Computed values

monoclinic FeVO₄ (space group P2/c) by DFT-PBE → ρ_calc 4.20 g/cm^3, crystal binding energy relative to isolated atoms 5.59 eV atom⁻¹ [expt.: FeVO4 (P-1): density 3650 kg/m³, or 3.65 g/cm³]
Rb2Ca(SeO3)2 (space group R-3m) by DFT (r2SCAN) → cell volume per atom 17.6 Å³/atom
trigonal Pb₂CdF₆ (space group P3̄m1) by DFT-PBE → cell volume per atom 16.6 Å³/atom
calcite-type LuBO₃ by DFT (r2SCAN) → magnetic moment per atom 0.00 μ_B/atom
YScCl6 (space group R3) by r2SCAN+rVV10 → cell volume per atom 27.6 Å³/atom
rhombohedral CrTe₂ (space group R3̄m) by DFT (r2SCAN) (remark: the magnetic order is undecided) → magnetic moment per atom 0.85 μ_B/atom [expt.: CrTe2 (P-3m1): saturation moment per atom 0.7 μB (magnetisation)]
orthorhombic Rb₂Li₃Mn₃O₈ (space group C222) by r2SCAN+U → magnetic moment per atom 0.00 μ_B/atom
tetragonal LaPd₃O (space group P4/nmm) by DFT (r2SCAN) → calculated band gap E_g 0.00 eV
tetragonal Er₂MgGe₂ (space group P4/mbm) by DFT-PBE → ΔH_f -0.76 eV atom⁻¹
cubic RuBe₄Si (space group F4̄3m) by DFT (r2SCAN) → magnetic moment per atom 0.00 μ_B/atom
trigonal NaCaLuF₆ (space group P3) by DFT (r2SCAN) → magnetic moment per atom 0.00 μ_B/atom
orthorhombic BaGa₂ (space group Imma) by DFT (r2SCAN) → cell volume per atom 25.8 Å³/atom
orthorhombic Ca₆MgAg₂ (space group Immm) by DFT (r2SCAN) → cell volume per atom 32.9 Å³/atom
hexagonal SrRh₃Ga₂ (space group P6/mmm) by DFT-PBEsol → ρ_calc 8.56 g/cm^3, electronic DOS g(E_F) 0.49 per eV per atom
hexagonal SmHS (space group P6̄m2) by hybrid DFT (HSE06) (remark: 4f levels left out) → calculated minimum direct band gap 3.09 eV
rhombohedral FeVO₃ (space group R3̄) by DFT (r2SCAN) → maximum on-site magnetic moment 3.69 μ_B, magnetic polarization J 0.70 T, Fermi-level spin polarization magnitude 100 %, energy of the lowest non-ferromagnetic order relative to the ferromagnetic state -221 meV per magnetic atom [expt.: FeVO3 (phase not stated): saturation moment per atom 0.03 μB (4.2 K, at 11 kG, weak net moment, vibrating coil magnetometer)]
K2Ag2GeS4 (space group I222) by hybrid DFT (HSE06) → calculated minimum direct band gap 2.81 eV, ρ_calc 3.52 g/cm^3, decomposition energy (negative if stable) 61 meV/atom
cubic LaYbAl₄ (space group F4̄3m) by DFT (r2SCAN) → ρ_calc 5.48 g/cm^3, decomposition energy (negative if stable) 12 meV/atom, crystal binding energy relative to isolated atoms 3.89 eV atom⁻¹, electronic DOS g(E_F) 0.55 per eV per atom
half-Heusler LuPdSb by DFT (r2SCAN) → ΔH_f -1.17 eV atom⁻¹
CsRbNb2O6 (space group P-1) by DFT (r2SCAN) → cell volume per atom 17.7 Å³/atom
triclinic Mg₂V₂O₅(OH)₃ (space group P1) by r2SCAN+D3 → ρ_calc 3.61 g/cm^3, decomposition energy (negative if stable) 42 meV/atom
RbLuHfO4 (space group R3m) by HSEsol → cell volume per atom 13.8 Å³/atom
pyrite-type NiAs₂ by DFT (r2SCAN) → ρ_calc 7.29 g/cm^3, decomposition energy (negative if stable) 18 meV/atom, crystal binding energy relative to isolated atoms 3.73 eV atom⁻¹, electronic DOS g(E_F) 0.22 per eV per atom [expt.: density 7.24 g/cm³ (pyrite, 298 K)]
Ag3Zn4Fe3S10 (space group Pmm2) by DFT (r2SCAN) → ρ_calc 4.37 g/cm^3, decomposition energy (negative if stable) 71 meV/atom, crystal binding energy relative to isolated atoms 3.49 eV atom⁻¹, electronic DOS g(E_F) 0.21 per eV per atom
ilmenite-type CoMnO₃ by r2SCAN+U → ρ_calc 5.55 g/cm^3, decomposition energy (negative if stable) -26 meV/atom
NaMgF3 (space group Pnma) by r2SCAN0 → ΔH_f -3.59 eV atom⁻¹ [expt.: formation enthalpy -1716 kJ/mol (298 K)]
orthorhombic W₂HI₂Br₃ (space group Ama2) by r2SCAN+U+rVV10 → magnetic moment per atom 0.75 μ_B/atom
Ir3As2P4 (space group P21/c) by DFT (r2SCAN) → shear elastic modulus 131 GPa, Young's modulus E 321 GPa
monoclinic RbTcCl₅ (space group C2/c) by r2SCAN+rVV10 → maximum on-site magnetic moment 1.96 μ_B, magnetic polarization J 0.00 T, energy of the lowest non-ferromagnetic order relative to the ferromagnetic state -9.2 meV per magnetic atom
rhombohedral Cs₂In₃Br₉ (space group R3m) by r2SCAN+rVV10 → cell volume per atom 33.9 Å³/atom
monoclinic OsSbO₄ (space group C2/c) by DFT (r2SCAN) → calculated band gap E_g 0.16 eV
MoPt2-type VNi₂ by DFT-PBE → magnetic moment per atom 0.00 μ_B/atom